Computed values

HISS run on tetragonal Al₃NbPt₁₂ (space group P4/mmm), neutral V(Al) center (site 2 of 2), 32-atom cell finished: density of states within about 0.4 eV of the Fermi level = 0.432 states/eV per atom
PET-OMAD-S+D3(BJ) (machine-learned potential) run on monoclinic ordered In₀.₆₂₅Ga₀.₃₇₅Te₀.₂₅Se₀.₇₅ (space group Cm) finished: energy of formation = -0.4 eV/atom
PBEsol+DMFT run on hexagonal ScTi₃ (space group P6₃/mmc) finished: largest lasting moment of a d shell in the paramagnet = 0.171 μB, largest instantaneous moment of a d shell = 1.690 μB
DFT-r2SCAN run on scheelite-type potassium perrhenate finished: theoretical widest gap near the Fermi level = 4.589 eV, theoretical gap between filled and empty levels = 4.589 eV
DFT-r2SCAN run on orthorhombic ReS₄Sn (space group Pmma) finished: density of states within about 0.4 eV of the Fermi level = 0.363 states/eV per atom
DFT-r2SCAN run on V6RhGa (space group Pm-3), Fe substituting for Rh, 1 in 4 finished: substitution energy = 1.2 eV
revTPSS run on monoclinic Pd₂SrY (space group Pm) (remark: doubtful: it includes the strain energy of another functional's geometry) finished: energy of mixing from YPd and SrPd in the Cmcm structure = 63.43 meV/atom
DFT-HSE06 run on orthorhombic ordered In₀.₁₂₅Al₀.₈₇₅As (space group Pmm2), neutral As(Al) center (site 3 of 5), 32-atom cell finished: theoretical gap between filled and empty levels = 0.327 eV
MS-B86bl run on Ca5MgGa2 (space group Fmmm), neutral Ga-on-Ca antisite (14-fold site), 32-atom cell, from the pure elements (remark: doubtful: it includes the strain energy of another functional's geometry) finished: defect formation energy = 0.0 eV
MACE-MPA-0 (machine-learned potential) run on orthorhombic ordered In₀.₅Ga₀.₅As₀.₆₂₅Sb₀.₃₇₅ (space group Amm2) finished: energy of formation = -0.2 eV/atom
DFT-PBEsol run on tetragonal BCPdY (space group P4/nmm), (100) surface, 7.4 Å film finished: density of states within about 0.2 eV of the Fermi level = 0.249 states/eV per atom
DFT-r2SCAN run on hexagonal AlPt₃Y₂ (space group P6₃/mmc), Ge(Al) center, 16.7% Ge finished: density of states within about 0.4 eV of the Fermi level = 0.437 states/eV per atom
DFT-r2SCAN run on tetragonal Al₅CoY (space group P4/mmm), neutral Al(Co) center, 28-atom cell finished: mean outward shift of the defect site's first shell of neighbours = 0.135 Å, largest shift of a host atom = 0.136 Å
DFT-r2SCAN run on TiTaNbMo6 (space group Fmm2), (100) surface, 9.1 Å film (remark: doubtful) finished: density of states within about 0.2 eV of the Fermi level = 0.896 states/eV per atom
r²SCAN+rVV10 run on tetragonal HfNiRhZn (space group I4̄m2), (100) surface, 6.0 Å film finished: surface energy = 2.4 J/m2
DFT-PBEsol run on tetragonal ordered Mg₀.₅Zn₀.₅O (space group I4₁/amd), (001) surface, 10.6 Å film finished: theoretical band gap = 1.4 eV; vs experimental value: Mg0.5Zn0.5O (alloy, P63mc): band gap = 4.5 eV (film)